First-principles data

* SbNbTe4 (space group P-6m2): LDA average volume per atom 27.2 A^3/atom
* ZrGeSiO6 (space group P2): GGA-PBE enthalpy of formation -2.48 eV per atom
* NiTiGeSi (space group Pmn2$_{1}$): PET-OMat-S (machine-learned potential) average volume per atom 13.9 A^3/atom
* LiF (lithium fluoride), under uniaxial strain of -0.5% in the [001] direction: GGA-PBEsol average volume per atom 8.0 A^3/atom [measured: unstrained LiF (Fm-3m): volume 8.17 Å³/atom (diffraction)]